Calculations on Sc2RuFeO6 (R3) with GGA-PBE yield a volume per atom of 11 Å3/atom. With PW91, we obtain for Ag$_3$Mg (I4/mmm, no. 139) a volume per atom of 18 Å3/atom. Experiment gives Ag3Mg (Pm-3m) a volume of 17.34 Å³/atom (diffraction). Calculations on rhombohedral Al$_4$C$_3$ (-1.6% biaxial strain in the (0001) plane) with PBE+D3 yield a volume per atom of 11 Å3/atom. When unstrained Al4C3 (R-3m) is measured, the volume is 11.42 Å³/atom (diffraction). Calculations on CCsNS (Pnma, no. 62) with MACE-MPA-0 (machine-learned potential) yield a volume per atom of 29 Å3/atom. In experiments on it, the volume is 26.31 Å³/atom (diffraction). Calculations on In2SeS (P-6m2) (P-6m2 order with 33% unlike pairs) with MACE-MPA-0+D3(BJ) (machine-learned potential) yield a volume per atom of 29 Å3/atom. With r2SCAN+rVV10, we obtain for CrGe$_3$La (P6$_3$/mmc, no. 194) (remark: doubtful) a volume per atom of 19 Å3/atom. In the lab, it shows a volume of 19.20 Å³/atom (295 K, diffraction). With PBE+U, we obtain for EuPt4B (P6/mmm) a volume per atom of 17 Å3/atom. Experimentally, it has a volume of 16.94 Å³/atom (293 K, diffraction). With Stillinger-Weber (force field), we obtain for Cd$_4$S$_2$SeTe (Pmm2, no. 25) (Pm order with 62% unlike pairs) a volume per atom of 28 Å3/atom. Calculations on Ni2AgCu3 (Pm) with PET-OMat-S (machine-learned potential) yield a volume per atom of 12 Å3/atom. With PET-OMat-S+D3(BJ) (machine-learned potential), we obtain for YLiS2O8 (Amm2) a volume per atom of 12 Å3/atom. Calculations on Cu3Au-type Ir$_3$Ta with r²SCAN yield a volume per atom of 15 Å3/atom. As measured, it has a volume of 14.67 Å³/atom (diffraction). Calculations on demicheleite-(I) (BiSI) (Pnma) (-1.5% uniaxial strain along [010]) with PET-OMAD-S+D3(BJ) (machine-learned potential) yield a volume per atom of 27 Å3/atom. Experimentally, unstrained BiSI (Pnma) has a volume of 29.62 Å³/atom (diffraction).